Calculated properties

[PBE] hexagonal O2SY2, biaxially strained by +2% in the (11-20) plane: cell length a = 3.848 Å, c-axis length = 6.751 Å, calculated density = 4.723 g cm⁻³, average nearest-neighbor distance = 2.398 Å, minimum first-shell distance around S = 2.904 Å, longest S bond length in the first coordination shell = 2.949 Å [experiment: unstrained O2SY2 (hexagonal, P-3m1): a = 3.788, c = 6.591 Å; unstrained O2SY2 (trigonal, P-3m1): density = 4.86 g/cm³ (293 K)]
[PBE+D3(BJ)] ClNbP (space group R3m): cell length a = 3.326 Å, c-axis length = 19.17 Å, calculated density = 4.323 g cm⁻³, average nearest-neighbor distance = 2.496 Å
[LDA] rhombohedral AlLaO3, biaxially strained by +2% in the (0001) plane: cell length a = 5.415 Å, c-axis length = 12.83 Å, calculated density = 6.542 g cm⁻³, average nearest-neighbor distance = 2.023 Å, minimum first-shell distance around O = 1.907 Å, longest O bond length in the first coordination shell = 1.907 Å [experiment: unstrained AlLaO3 (pseudocubic perovskite, R-3c): a = 3.792 Å (single crystal, pseudocubic cell); unstrained AlLaO3 (rhombohedral perovskite, R-3c): density = 6.51 g/cm³]
[PBEsol] Ge5Si4Sn (space group R3m), -1.6% [0001] uniaxial strain: cell length a = 4.004 Å, c-axis length = 48.31 Å, calculated density = 4.414 g cm⁻³, average nearest-neighbor distance = 2.397 Å, minimum first-shell distance around Sn = 2.533 Å, longest Sn bond length in the first coordination shell = 2.609 Å
[LDA] O6ReSe (space group P6/mmm), 4.5 GPa: cell length a = 7.107 Å, c-axis length = 7.408 Å, calculated density = 5.552 g cm⁻³, average nearest-neighbor distance = 1.846 Å, minimum first-shell distance around O = 1.820 Å, longest O bond length in the first coordination shell = 1.885 Å
[r2SCAN] AlIn3Sb4 (space group Cm), Cm atomic arrangement with 42% mixed pairs: cell length a = 29.92 Å, unit-cell parameter b = 4.576 Å, c-axis length = 7.902 Å, calculated density = 5.290 g cm⁻³, average nearest-neighbor distance = 2.756 Å, interaxial angle β in the conventional cell = 94.97 °
[PBE] P2W (space group Cmc21), biaxially strained by -1.2% in the (001) plane: cell length a = 3.150 Å, unit-cell parameter b = 11.08 Å, c-axis length = 5.046 Å, calculated density = 9.271 g cm⁻³, average nearest-neighbor distance = 2.267 Å, minimum first-shell distance around W = 2.474 Å [experiment: P2W (Cmc21): a = 3.165, b = 11.16, c = 4.973 Å (diffraction, on the paper's own axes); unstrained P2W (MoP2 type, Cmc21): density = 9.17 g/cm³]
[r2SCAN] Hg2La (space group P6/mmm), biaxially strained by -1% in the (0001) plane: cell length a = 4.966 Å, c-axis length = 3.726 Å, calculated density = 11.27 g cm⁻³, average nearest-neighbor distance = 3.051 Å, minimum first-shell distance around La = 3.419 Å, longest La bond length in the first coordination shell = 3.726 Å [experiment: unstrained Hg2La (C32, P6/mmm): a = 4.956, c = 3.637 Å]